crystal & space group & functional & result & lab value \\
\hline
C8H12Cl2N4Zn & #2 & DFT-HSE06 & calculated VBM–CBM gap 3.54 eV & - \\
Mg6RhAg2 & #164 & DFT-r2SCAN & Rh 4d partial density of states at the Fermi level per eV per Rh atom 0.58; Ag 4d partial density of states at the Fermi level per eV per Ag atom 0.038 & - \\
YPdAg & #63 & DFT-r2SCAN & D(E_F) 0.49 per eV per atom & - \\
UTiO5 & #15 & DFT-r2SCAN & volume 13.0 Å^3/atom & - \\
K3Y2US6 & #12 & r²SCAN+rVV10 & average partial charge on potassium by Bader partitioning 0.80 e; average partial charge on yttrium by Bader partitioning 2.02 e; average partial charge on uranium by Bader partitioning 1.94 e; average partial charge on sulfur by Bader partitioning -1.40 e & - \\
Li2AgLaI6 & R3 & r²SCAN+rVV10 & calculated minimum direct band gap 3.16 eV; calculated E_gap with SO coupling 2.96 eV & - \\
Sc4SiN3 & #194 & DFT-r2SCAN & Sc 3d partial density of states at the Fermi level per eV per Sc atom 0.21; Si 3p partial density of states at the Fermi level per eV per Si atom 0.17; N 2p partial density of states at the Fermi level per eV per N atom 0.012 & - \\
Fe2IrBr8 & #8 & r²SCAN+U+rVV10 & b-axis hole effective mass 2.4 m0; m*_h,∥c 4.3 m0 & - \\
C13H15NOS2 & #4 & r²SCAN+rVV10 & C 2p orbital occupancy per atom 2.8; carbon 2p band centre (filled states only, valence band top at zero) -4.79 eV; H 1s orbital occupancy per atom 0.7; hydrogen 1s band centre (filled states only, valence band top at zero) -5.27 eV; O 2p orbital occupancy per atom 4.6; oxygen 2p band centre (filled states only, valence band top at zero) -3.41 eV & - \\
La3Ru2Ge4 & #12 & DFT-r2SCAN & La 5d orbital occupancy per atom 2.1; occupied La 5d band center relative to the Fermi level -2.35 eV; La 4f orbital occupancy per atom 0.2; occupied La 4f band center relative to the Fermi level -1.61 eV; Ru 4d orbital occupancy per atom 7.4; occupied Ru 4d band center relative to the Fermi level -2.22 eV & - \\
YMg8Cu4 & I4/mmm & DFT-r2SCAN & average partial charge on yttrium by Bader partitioning 1.35 e; average partial charge on magnesium by Bader partitioning 1.24 e; average partial charge on copper by Bader partitioning -2.75 e & - \\
Ba2YNbO6 & #225 & DFT-r2SCAN & shear modulus 84.9 GPa; elastic modulus 214 GPa; transverse contraction ratio 0.26; density ρ 6.06 g/cm^3; bulk modulus under hydrostatic loading 148 GPa; universal elastic anisotropy (A_U) 0.22 & Young's modulus 217 GPa (nanoindentation), density 6.11 g/cm³ \\